DFT results

Formula  Space group  System  experiment  Theory  Result
B2 RuTi  -  -  -  DFT (r2SCAN)  density of states N(E) averaged over approximately E_F ± 0.2 eV 0.224 states/eV per atom; average band velocity magnitude at E_F 7.492 10⁵ m/s
GaZr2  I4/mcm  cell parameters taken from Zr2Ni  -  DFT-LDA  density of states N(E) averaged over approximately E_F ± 0.2 eV 0.772 states/eV per atom
CMgNi3  Pm-3m  -  plasma energy = 2.11 eV (polycrystal, 300 K, Drude-Lorentz fit to infrared conductivity)  DFT (PBEsol)  density of states N(E) averaged over approximately E_F ± 0.2 eV 0.868 states/eV per atom; orientationally averaged unscreened plasma frequency 3.361 eV; orientationally averaged ρλ figure of merit 11.18 10⁻¹⁶ Ω m²
BaAu2  P6/mmm  +1% biaxial strain in the (10-10) plane, other dimensions held  -  optB88-vdW  density of states N(E) averaged over approximately E_F ± 0.2 eV 0.321 states/eV per atom; average band velocity magnitude at E_F 6.263 10⁵ m/s; strain energy per atom 1.529 meV per atom; average of the two in-plane principal stresses (tension taken as positive) 0.976 GPa
CaF2-type cobalt disilicide  -  uniaxial strain ε = +0.75% along [001]  unstrained CoSi2 (Fm-3m): plasma energy = 5.8 eV (optical)  DFT (PBEsol)  density of states N(E) averaged over approximately E_F ± 0.2 eV 0.340 states/eV per atom; average band velocity magnitude at E_F 7.512 10⁵ m/s; orientationally averaged unscreened plasma frequency 6.428 eV; ω_p (basal plane) 6.408 eV; intraband plasma energy for polarisation parallel to the c axis 6.467 eV; orientationally averaged ρλ figure of merit 9.296 10⁻¹⁶ Ω m²
CHfZr  R3m  -  -  DFT-LDA  density of states N(E) averaged over approximately E_F ± 0.2 eV 0.460 states/eV per atom; average band velocity magnitude at E_F 4.134 10⁵ m/s
rutile-type ruthenia  -  +1% [001] uniaxial strain, lateral dimensions fixed  unstrained RuO2 (P42/mnm): plasma energy = 5.22 eV (Drude term of Drude-Lorentz fit, bulk), plasma energy = 3.16 eV (in the basal plane, reflectivity)  DFT (r2SCAN)  density of states N(E) averaged over approximately E_F ± 0.2 eV 0.479 states/eV per atom; orientationally averaged unscreened plasma frequency 3.336 eV; ω_p (basal plane) 3.404 eV; intraband plasma energy for polarisation parallel to the c axis 3.198 eV; orientationally averaged ρλ figure of merit 15.01 10⁻¹⁶ Ω m²; resistivity–mean free path product in the basal plane 14.41 10⁻¹⁶ Ω m²
CsCl-type nickel monoaluminide  -  -  shear modulus = 71.5 GPa (B2, 298 K), Young's modulus = 193 GPa (polycrystal, 295 K), C11 = 212 GPa, C12 = 143.2 GPa (single crystal)  DFT-LDA  density of states N(E) averaged over approximately E_F ± 0.2 eV 0.397 states/eV per atom; average band velocity magnitude at E_F 7.592 10⁵ m/s; shear modulus (VRH average) 82.89 GPa; Young's modulus (Voigt–Reuss–Hill average) 216.4 GPa; elastic tensor component C11 239.4 GPa; elastic tensor component C12 157.8 GPa
A15 trivanadium silicide  -  -  C12 = 151 GPa (single crystal, 77 K, ultrasonic), C44 = 77.1 GPa (single crystal, 77 K, ultrasonic), Poisson's ratio = 0.298, longitudinal speed of sound = 7.12 km/s (by ultrasound)  DFT (PBEsol)  density of states N(E) averaged over approximately E_F ± 0.2 eV 1.511 states/eV per atom; shear modulus (VRH average) 41.21 GPa; elastic tensor component C12 187.6 GPa; elastic tensor component C44 49.37 GPa; ν_H 0.407; longitudinal sound speed in the polycrystalline material 6.644 km/s
AlAs2Ga  R-3m  -  -  LAK  density of states N(E) averaged over approximately E_F ± 0.2 eV 0.489 states/eV per atom; average band velocity magnitude at E_F 6.985 10⁵ m/s
Ge3Nb  I4/mmm  cell parameters taken from NbGa3  -  DFT (PBEsol)  density of states N(E) averaged over approximately E_F ± 0.2 eV 0.685 states/eV per atom; average band velocity magnitude at E_F 5.161 10⁵ m/s; orientationally averaged unscreened plasma frequency 6.513 eV; ω_p (basal plane) 6.530 eV; intraband plasma energy for polarisation parallel to the c axis 6.480 eV; orientationally averaged ρλ figure of merit 7.414 10⁻¹⁶ Ω m²
rock-salt yttrium monoarsenide  Fm-3m  -3% (001) biaxial strain  -  DFT (PBEsol)  density of states N(E) averaged over approximately E_F ± 0.2 eV 0.119 states/eV per atom; orientationally averaged unscreened plasma frequency 2.802 eV; intraband plasma energy for polarisation parallel to the c axis 2.718 eV; orientationally averaged ρλ figure of merit 47.91 10⁻¹⁶ Ω m²; resistivity–mean free path product in the basal plane 46.39 10⁻¹⁶ Ω m²; bulk resistivity × MFP, c direction 51.28 10⁻¹⁶ Ω m²
face-centered cubic iridium  -  +1.5% (001) biaxial strain  Ir (Fm-3m): product of resistivity and mean free path = 3.8 10⁻¹⁶ Ω m² (film, 295 K, by Fuchs' model, Fuchs-Sondheimer fit of resistivity against thickness)  DFT (PBE)  density of states N(E) averaged over approximately E_F ± 0.2 eV 0.981 states/eV per atom; average band velocity magnitude at E_F 7.474 10⁵ m/s; orientationally averaged unscreened plasma frequency 10.35 eV; ω_p (basal plane) 10.41 eV; intraband plasma energy for polarisation parallel to the c axis 10.22 eV; orientationally averaged ρλ figure of merit 3.749 10⁻¹⁶ Ω m²
B2 AgSc  -  -  -  DFT (PBEsol)  density of states N(E) averaged over approximately E_F ± 0.2 eV 0.826 states/eV per atom; average band velocity magnitude at E_F 4.466 10⁵ m/s; shear modulus (VRH average) 34.62 GPa; Young's modulus (Voigt–Reuss–Hill average) 92.31 GPa; elastic tensor component C11 119.5 GPa; elastic tensor component C12 78.39 GPa
D022 titanium trialuminide  -  +1.6% [001] uniaxial strain, lateral dimensions fixed  -  DFT (PBEsol)  density of states N(E) averaged over approximately E_F ± 0.2 eV 0.415 states/eV per atom; average band velocity magnitude at E_F 4.806 10⁵ m/s; orientationally averaged unscreened plasma frequency 4.282 eV; ω_p (basal plane) 4.431 eV; intraband plasma energy for polarisation parallel to the c axis 3.966 eV; orientationally averaged ρλ figure of merit 14.55 10⁻¹⁶ Ω m²
Ag3Sn  P-3m1  -  -  DFT (PBEsol)  density of states N(E) averaged over approximately E_F ± 0.2 eV 0.294 states/eV per atom; average band velocity magnitude at E_F 11.12 10⁵ m/s; orientationally averaged unscreened plasma frequency 8.261 eV; ω_p (basal plane) 8.523 eV; intraband plasma energy for polarisation parallel to the c axis 7.710 eV; orientationally averaged ρλ figure of merit 9.500 10⁻¹⁶ Ω m²